crystal, symmetry, system, experiment, theory, remark, result
Nb4AlC3, "P6_3/mmc, No. 194", -1.5% uniaxial strain along [1-100], -, GGA-PBEsol, -, avg. transverse strain εT 0.388 %
tungsten trioxide, "Cmcm, No. 63", +2.4% uniaxial strain along [001], -, r²SCAN, -, maximum first-shell bond length around tungsten 2.068 Å; avg. transverse strain εT -0.673 %
Li2TaNbO6, "P4/m, No. 83", -, -, GGA-PBE, -, "c33 468.7 GPa; c44 67.01 GPa; Hill-averaged Poisson ratio 0.225; speed of sound (longitudinal, polycrystalline) 7.125 km s⁻¹; speed of sound (shear waves, polycrystal) 4.245 km s⁻¹; Debye characteristic temperature from elastic data 618.5 K"
CaFeCoP2, "I-4m2, No. 119", on the lattice of CaFeCoAs2, -, GGA-PBEsol, -, calculated VBM–CBM gap 0.00 eV
Cd4S3Te, Cm, -, -, PET-MAD-S 1.6 (machine-learned potential), -, lowest zone-center optical phonon frequency (negative if imaginary) 29.73 1/cm
HfVGeO6, P3m1, at 10 GPa, -, r²SCAN+rVV10, -, average DOS within approximately ±0.2 eV of the Fermi level 0.524 states/eV per atom; spin polarization P close to the Fermi level 100 %; largest local spin magnetic moment μ_spin 1.064 μ_B
InGa3Se2S2, "P3m1, No. 156", +3% biaxial strain in the (0001) plane, -, DFT-LDA, doubtful: the gap is so narrow that the bands may be inverted, electron effective mass m* 0.07 mₑ
CuCo2O4, Fd-3m, -, "optical gap 1.38 eV (spinel, powder, direct transition, 32 nm crystallites, diffuse reflectance)", PBE+U, -, calculated VBM–CBM gap 0.00 eV
AlN, Fm-3m, -3% biaxial strain in the (110) plane, -, MEAM (force field), -, elastic strain energy 36.38 meV per atom; mean in-plane normal stress in the tension-positive convention -24.58 GPa
PbBi2Te4, -, two-dimensional (2D) nanosheet, -, GGA-PBE, -, calculated smallest direct gap 1.354 eV
Hf2ZrNbS8, "P-4m2, No. 115", -, -, DFT-LDA, doubtful, average DOS within approximately ±0.4 eV of the Fermi level 0.319 states/eV per atom
Mg4CaO5, "Immm, No. 71", -, -, SevenNet-l3i5+D3(BJ) (machine-learned potential), -, bulk modulus B 140 GPa
beryllium telluride, "F-43m, No. 216", -, -, GGA-PBEsol, -, arithmetic mean of the Voigt and Reuss shear moduli 41.33 GPa; E_Hill 101.2 GPa; energy difference ΔE with respect to the wurtzite phase -4.82 meV per atom
indium monoselenide, -, "two-dimensional (2D) nanosheet, +2.4% biaxial strain in its plane", -, SevenNet-0 (machine-learned potential), -, elastic strain energy 7.361 meV per atom; mean in-plane stress (σxx + σyy)/2 (negative in compression) 1.374 N/m
Sc3GaAlN5, "Cm, No. 8", -, -, MACE-MPA-0 (machine-learned potential), without LO-TO splitting, highest phonon wavenumber at q = 0 (without LO–TO splitting) 610 1/cm
AlB2-type chromium diboride, "P6/mmm, No. 191", -, -, AM05, -, magnetic moment per atom 0.08 Bohr magnetons per atom
antifluorite magnesium germanide, "Fm-3m, No. 225", at 1 GPa, "Mg2Ge (antifluorite, Fm-3m) at ambient pressure: smallest direct gap 1.64 eV (E0 transition at k = 0, tentative assignment, electroreflectance)", HSE06@PBE, -, calculated smallest direct gap 1.843 eV
SnGeSi6, "P3m1, No. 156", -, -, GGA-PBEsol, doubtful: it includes the strain energy of another functional's geometry, formation energy per atom 0.09 eV per atom
double perovskite BYNO, -, "+1% biaxial strain in the (111) plane, other dimensions held", "unstrained Ba2YNbO6 (Fm-3m): highest zone-centre phonon 806 cm⁻¹ (powder, Raman)", PET-MAD-S 1.6+D3(BJ) (machine-learned potential), without LO-TO splitting, highest phonon wavenumber at q = 0 (without LO–TO splitting) 774 1/cm
PtFeCo3Ni3, P4mm, -1.5% biaxial strain in the (001) plane, -, GGA-PBE, -, magnetic moment per atom 1.24 Bohr magnetons per atom
Ag2CuSn, "Pm, No. 6", -, -, MACE-MPA-0 (machine-learned potential), -, bulk modulus B 75 GPa
PtNiGe, P63/mmc, -, -, DFT-LDA, -, average DOS within approximately ±0.2 eV of the Fermi level 0.633 states/eV per atom
CrMoO6, P4mm, -, -, GGA-PBEsol, -, formation energy per atom -1.75 eV per atom
W6ZnSiSe6, "P-6, No. 174", +2.25% uniaxial strain along [0001], -, LAK, -, average DOS within approximately ±0.4 eV of the Fermi level 0.280 states/eV per atom
BeZn3Te4, "Cm, No. 8", +1% uniaxial strain along [001], -, PBE0@PBE, -, calculated VBM–CBM gap 3.09 eV
InGa3N4, "P3m1, No. 156", on the lattice of InAl3N4, "InGa3N4 (alloy, P63mc): band gap 2.55 eV (film, 105 nm, 295 K, optical transmission)", HSEsol, -, calculated VBM–CBM gap 1.98 eV
PtNiCu2, "C2/m, No. 12", at 3 GPa, -, GGA-PBE, -, maximum first-shell bond length around nickel 2.662 Å; ΔV/V0 -1.562 %
Mo5Ni, "Cmmm, No. 65", at 7.5 GPa, -, GGA-PBEsol, -, cell volume per atom 14.2 Å³ per atom
AgAlSSe, "Cc, No. 9", "+1.5% biaxial strain in the (010) plane, other dimensions held", -, MACE-MPA-0 (machine-learned potential), -, elastic strain energy 3.870 meV per atom; mean in-plane normal stress in the tension-positive convention 1.700 GPa
RbBaI3, Pnma, -, -, RPBE, -, electron effective mass m* 1.06 mₑ
rutile-type manganese(II) fluoride, -, -, volume 13.10 Å³/atom (diffraction), MACE-MPA-0 (machine-learned potential), not the ground state, cell volume per atom 13.9 Å³ per atom
rocksalt lanthanum monotelluride, "Fm-3m, No. 225", -, -, GGA-PBE, -, average DOS within approximately ±0.2 eV of the Fermi level 0.736 states/eV per atom; Fermi-surface average of vF 6.061 10⁵ m/s; arithmetic mean of the Voigt and Reuss shear moduli 21.51 GPa; E_Hill 57.14 GPa; c11 139.5 GPa; c12 13.30 GPa